Computed values

We ran r2SCAN on the (010) Sc₅As₂ surface (C2/c, No. 15) and found that its work function is 3.50 eV.
When Ag₂HgSnTeSe₃ (Cm, No. 8) is calculated with HSE06, the formation energy is -0.31 eV per atom.
We ran AMSET without the carriers' screening of phonons (r²SCAN's bands fitted to HSE06's, with spin-orbit coupling) on CdZn₄Se₄S (Imm2, No. 44) and found that its share of polar phonons in the pure crystal's scattering of electrons at 600 K is 97 %, its ratio of the best axis's peak power factor with electrons at 600 K by AMSET to the worst axis's at that doping is 1.0, its peak power factor with electrons at 600 K by AMSET along the best axis is 4.1 μW/(cm K²), its conductivity with 10¹⁹ electrons per cm³ at 600 K by AMSET is 156 S/cm and its mobility with 10¹⁹ electrons per cm³ at 600 K by AMSET is 98 cm²/(V s).
We ran r2SCAN on NaCl-type DySe and found that its spread of the superconducting gap over the Fermi surface in r2SCAN, with any correction for spin-orbit coupling is 67 %, its London penetration depth without defects in r2SCAN, with any correction for spin-orbit coupling is 41 nm, its coherence length without defects is 127 nm, its product of λ and the phonons' mean square energy in r2SCAN, with any correction for spin-orbit coupling is 100 meV² and its logarithmic mean energy of the phonons that couple in r2SCAN, with any correction for spin-orbit coupling is 8.2 meV.
When Zn₃In₂Se₆ (R3, No. 146) is calculated with r2SCAN, the lattice thermal conductivity along a at 300 K by the Boltzmann equation in r2SCAN is 4.18 W/(m K), the lattice thermal conductivity along b at 300 K by the Boltzmann equation in r2SCAN is 4.18 W/(m K), the lattice thermal conductivity along c at 300 K by the Boltzmann equation in r2SCAN is 4.37 W/(m K), the free path beyond which half of the heat is carried at 300 K by the Boltzmann equation in r2SCAN is 104.2 nm, the mean lattice thermal conductivity with one isotope of each element at 300 K by the Boltzmann equation in r2SCAN is 4.29 W/(m K) and the share of the heat-carrying phonons' scattering that is by four-phonon collisions at 300 K by the Boltzmann equation in r2SCAN is 9.1 %.
When YTaO₄ (I4₁/amd, No. 141) is calculated with r²SCAN+rVV10, the volume is 14.5 Å³ per atom. When YTaO4 (P2/c) is measured, the volume is 12.25 Å³/atom (diffraction).
We ran HSE06 on InAsSe (C2/m, No. 12) and found that its calculated band gap is 0.77 eV.
We ran r²SCAN0 on YF₃ (P-3c1, No. 165) and found that its static dielectric constant is 12.7. In experiments on YF3 (Pnma), the static permittivity is 15.8 (along c, 295 K, polarized infrared reflectance).
We ran r²SCANh on MgCd2S3 (Cmc21) and found that its electronic permittivity is 4.57, its lowest optical vibration at Γ is 50 cm⁻¹ and its highest vibration at Γ, with the longitudinal shift is 381 cm⁻¹.
When RhSbSe (P213) is calculated with r2SCAN, the volume is 20.1 Å³ per atom.
When Ti₂NbBi (P4₂/mmc, No. 131) is calculated with r²SCAN, from the Fermi surface, the mean plasma frequency is 2.92 eV.
When Ga₂PbTe (I-42d, No. 122) is calculated with HSE06+D3, the net magnetic moment is 0.00 μB per atom.